Simulation summary

formula & space group & system & theory & remark & result & experiment \\
\hline
triclinic Hf$_5$ZrSe$_8$ (hafnium zirconium selenide) & P1 & - & DFT (r2SCAN) & - & cell parameter a 7.279 angstrom; unit-cell parameter b 7.347 angstrom; unit-cell parameter c 7.427 angstrom; density ρ 8.716 g/cc; mean NN distance 2.668 angstrom; shortest center-to-vertex distance in the Se coordination polyhedron 2.632 angstrom & - \\
cubic CO$_2$ & Fm$\bar{3}$m & - & r2SCAN+rVV10 & - & formation energy 2.33 eV/atom & - \\
cubic Ta-Nb compound TaNb$_2$ & Fd$\bar{3}$m & - & DFT-PBEsol & - & volume per atom 18.1 A^3/atom & - \\
BiTeSe3 & P21/m & at 6 GPa & PET-MAD-S 1.6 (machine-learned potential) & doubtful: it relaxed to a cell whose proportions differ from the given one's by over 8% & volume per atom 25.7 A^3/atom & - \\
trigonal WHfSi$_2$C$_4$ & P3m1 & ordering with P3m1 symmetry, 10% of pairs unlike & hybrid DFT (HSE06) & - & electronic density of states near the Fermi level (within about 0.4 eV) 0.205 states/eV per atom & - \\
Na2AgP & Cmcm & - & DFT (LDA) & doubtful & hole effective mass m$_h$* harmonically averaged over directions 0.441 m0 & - \\
HfMoPtS6 & Cm & - & rVV10 & - & G$_{VRH}$ 25.11 GPa; E$_{VRH}$ 63.16 GPa; Voigt-Reuss-Hill Poisson ratio ν$_{VRH}$ 0.258 & - \\
gamma-SeO2 & Pmc21 & -3% biaxial strain in the (001) plane & r2SCAN+D3(BJ) & - & d$_{max}$ from O to its first coordination shell 1.799 angstrom; out-of-plane strain normal to (001) 3.433 % & - \\
cubic K$_3$MoSe$_4$ (potassium molybdenum selenide) & I$\bar{4}$3m & - & DFT-PBEsol & - & electronic density of states near the Fermi level (within about 0.2 eV) 0.535 states/eV per atom; DOS spin polarization near E$_F$ 59.45 %; largest atomic spin magnetic moment 0.597 μB & - \\
rhombohedral Ti$_2$Nb$_2$C$_3$ (titanium niobium carbide) & R$\bar{3}$m & - & PET-OMat-S (machine-learned potential) & - & volume per atom 12.2 A^3/atom & - \\
Ba2BiTaO6 & C2/m & -4.5% uniaxial strain along [010] & PET-OMat-S+D3(BJ) (machine-learned potential) & - & volume per atom 15.6 A^3/atom & - \\
B2 VRu & Pm-3m & - & DFT (r2SCAN) & - & cell parameter a 2.986 angstrom; density ρ 9.479 g/cc; mean NN distance 2.586 angstrom; shortest center-to-vertex distance in the Ru coordination polyhedron 2.586 angstrom; d$_{max}$ from Ru to its first coordination shell 2.586 angstrom & a = 3 Å (diffraction) \\